DFT results

## Pd-covered Ir(111)
VASP (RPBE) results
d-band centroid: -2.02 eV
lowest energy of exchange with the subsurface layer: 0.57 eV
OH scaling-relation residual: 0.05 eV
oxygen reduction overpotential: 0.709 V

## Ir3Te6Se2 (R-3)
r2SCAN meta-GGA results
ΔE$_{f}$: -0.23 eV/atom

## 20 µm of 4H-BP, doped to 3.7e15 cm⁻³
DFT (PBEsol) results
formation enthalpy from the binaries: 2.0 meV/atom

## C in Al15Ga21N36
HSE06 level and multiphonon plus radiative capture, with detailed balance results
temperature of the DLTS peak: 595 K

## La-Mg-Ni-Ag compound La$_{3}$Mg$_{3}$Ni$_{2}$Ag (P$\bar{6}$2m)
r2SCAN meta-GGA results
mean atomic volume: 23.4 A^3/atom

## YSiAs$_{2}$F$_{13}$ (P1)
HSE06 hybrid DFT results
theoretical band gap: 6.98 eV

## H|Ge1Si1|H at −3% strain with 21×10¹² electrons per cm²
VASP (PBE, rigid bands) results
Stark shift of the band gap: 62 meV
V$_{gate}$: 3.04 V
capacitance-equivalent SiO₂ thickness: 1.63 nm

## SbO(PO4) (C2/c)
DFT-LDA results
mean atomic volume: 12.2 A^3/atom
lab value: volume 12.35 Å³/atom (diffraction)

## synthetic diamond (C) grown at 1700 °C and containing boron impurities at 10^19.65 per cm³
HSE (25% exact exchange, 33% in cubic BN) defect energies in mass action results
remark: in holes, at the solubility limit
log₁₀(doping limit/cm⁻³): 18.43

## Hg$_{4}$BiS$_{2}$Cl$_{5}$(10$\bar{1}$) slab (P2$_{1}$)
r2SCAN+rVV10 results
depth of the conduction band minimum below the vacuum level in semilocal DFT: 3.98 eV
IE (semilocal DFT): 6.78 eV

## CaCuN (P42/mmc), (001) surface
r2SCAN meta-GGA results
E$_{surf}$: 1.33 J/m^2

## gadolinium palladium antimonide GdPdSb (P6$_{3}$mc), (10$\bar{1}$0)-oriented surface
r2SCAN meta-GGA results
kinetic barrier to dissociation of surface-bound H$_{2}$ with the r2SCAN meta-GGA: 0.18 eV
energy barrier for dissociating gaseous H$_{2}$ on the surface (r²SCAN): 0.04 eV
dissociative chemisorption energy of H$_{2}$ with fragments on neighbouring sites at the r²SCAN level: -0.25 eV
energy of the H$_{2}$ dissociation transition state with the r2SCAN functional: 0.04 eV
adsorption energy of the undissociated H$_{2}$ molecule with the r²SCAN meta-GGA: -0.14 eV

## barium magnesium silicide BaMg$_{2}$Si$_{2}$ (I4/mmm), (001)-oriented surface
r2SCAN meta-GGA results
E$_{surf}$: 0.83 J/m^2

## rhodium germanide Rh$_{4}$Ge$_{5}$ (P$\bar{4}$c2)
r2SCAN meta-GGA results
ΔE$_{f}$: -0.49 eV/atom

## Nb-Mo-Re compound NbMo$_{2}$Re (Immm)
r2SCAN+rVV10 results
ΔE$_{f}$: -0.12 eV/atom

## lithium cerium arsenide Li$_{2}$CeAs$_{2}$ (P$\bar{3}$m1)
r2SCAN+rVV10 results
mass per unit volume: 4.74 g/cm3
energy above the convex hull of competing phases: 14 meV/atom
cohesive energy of the solid: 3.87 eV/atom